First-principles data

We ran r2SCAN+rVV10 on Zn2Sb3I [C2/c, monoclinic] and found that its volume is 29.2 A^3/atom.
We ran r2SCAN+rVV10 on the (001) surface of HfNb3Se2 [P4mm] and found that its γ_surf is 0.27 J m⁻².
We ran r2SCAN on Ti5Si4 [P41212, tetragonal] and found that its elastic shear modulus is 102 GPa and its Young's modulus of elasticity is 250 GPa. In experiments on it, the Young's modulus is 241 GPa (polycrystal, nanoindentation at 50 mN).
When Ti3La4O12 [R-3, rhombohedral] is calculated with r2SCANh, the formation energy from the elements is -3.69 eV per atom.
When interstitial H in Mg6Ta10C15 [Im-3m] is calculated with r2SCAN, the H binding energy (one added atom) is 1.40 eV, the partial atomic volume of a single added H atom is -1.0 Å³ and the net cell magnetic moment change ΔM for one added H atom is -0.97 μ_B.
When Ni6LiI12Br [R-3, rhombohedral] is calculated with r2SCAN+rVV10, the elastic shear modulus is 18 GPa and the Young's modulus of elasticity is 43 GPa.
We ran HSE06, as a correction to r2SCAN+rVV10 on the (110) surface of Cs2MgGeTe4 [I-42m] and found that its HSE06 depth of the valence band maximum below the vacuum level is 3.40 eV and its depth of the HSE06 conduction band edge below the vacuum level at the most stable surface is 1.88 eV.
We ran r2SCAN on Ru15NbTi16 [Fm-3m, cubic] and found that its elastic shear modulus is 109 GPa and its Young's modulus of elasticity is 280 GPa.
When Cu8As3Se [Pmma, orthorhombic] is calculated with r2SCAN, the calculated density is 7.93 g/cm3, the formation energy ΔE_cp relative to the most competing phases is 50 meV/atom, the atomisation energy per atom is 3.52 eV per atom and the density of states at the Fermi energy is 0.31 per eV per atom.
We ran r2SCAN+rVV10 on LiCuCdSiSe4 [I-4] and found that its volume is 23.0 A^3/atom.
When Zr7Hf6AsN12 [P-6m2, hexagonal] is calculated with r2SCAN, the compression modulus is 249 GPa.
When Ni2Co2Fe [P4/mmm, tetragonal] is calculated with r2SCAN, the elastic shear modulus is 97 GPa and the Young's modulus of elasticity is 251 GPa.
We ran r2SCAN on Ga2BaTe4 [P422, tetragonal] and found that its electronic contribution to the dielectric constant from r2SCAN is 7.60.
We ran r2SCAN on Sn14In4Fe14Mn4Sc3 [Amm2, orthorhombic] and found that its formation energy from the elements is -0.10 eV per atom.
We ran r2SCAN on Ga2Mg5Se8 [P2, monoclinic] and found that its formation energy from the elements is -1.19 eV per atom.
When Zr9Pb4N6 [R-3m, rhombohedral] is calculated with r2SCAN, the formation energy from the elements is -1.28 eV per atom.
We ran r2SCAN on Mo3Al3TlO11 [P63mc, hexagonal] and found that its elastic shear modulus is 112 GPa and its Young's modulus of elasticity is 280 GPa.
We ran r2SCAN on Sr19O20 [P4/n, tetragonal] and found that its elastic shear modulus is 47 GPa and its Young's modulus of elasticity is 118 GPa.
When Y4Hf5N10 [C2/m] is calculated with r2SCAN, the compression modulus is 202 GPa.
We ran HSE06 on Ta2Zn2NaF15 [R-3c, rhombohedral] and found that its calculated smallest valence-to-conduction band separation at the same k-point is 7.27 eV and its calculated E_g (with SOC) is 7.17 eV.
When W2InCuO8 [C2/c, monoclinic] is calculated with HSEsol, the volume is 11.4 A^3/atom. In experiments on it, the volume is 11.68 Å³/atom (diffraction).
When La2TiO5 [Pnma] is calculated with HSE06, the calculated smallest valence-to-conduction band separation at the same k-point is 5.33 eV, the calculated E_g (with SOC) is 5.19 eV, the calculated density is 5.47 g/cm3 and the formation energy ΔE_cp relative to the most competing phases is -38 meV/atom. Experimentally, it has a density of 5500 kg/m³.
When Ga33Co34Hf3 [P4/m, tetragonal] is calculated with r2SCAN, the elastic shear modulus is 84 GPa and the Young's modulus of elasticity is 217 GPa.
When PdCa2CsSbO6 [C2/c, monoclinic] is calculated with r2SCAN+rVV10, the formation energy from the elements is -2.07 eV per atom.
We ran r2SCAN on the Ta29BiN50 (010) surface [Amm2, orthorhombic] (remark: may be polar) and found that its γ_surf is 1.23 J m⁻².
When Ti8O15 [P-1, triclinic] is calculated with r2SCAN, the elastic shear modulus is 99 GPa and the Young's modulus of elasticity is 255 GPa.
When AlCaLiP2 [P2/m, monoclinic] is calculated with r2SCAN, the compression modulus is 62 GPa.
We ran the study of a defect (r2SCAN, against HSE06's band edges) on Ca_{La} in ZnLa4Li3SbO4Te3 [Cm, monoclinic] and found that its defect formation energy for a midgap Fermi level, minimized over the allowed atomic chemical potentials is -0.06 eV.
When Si2O3Te [P21, monoclinic] is calculated with r2SCAN+rVV10, the calculated energy band gap is 3.36 eV.
When Na24AuV7Cl48 [C2/m] is calculated with HSE06, the magnetic moment is 0.03 μB per atom.
We ran the study of a defect (r2SCAN, against HSE06's band edges) on H_{i} in Al6Ge5 [R-3c, rhombohedral] and found that its defect formation energy for a midgap Fermi level, minimized over the allowed atomic chemical potentials is 1.38 eV.
When CaZn2As2 [P-3m1] is calculated with HSE06, the calculated energy band gap is 1.30 eV.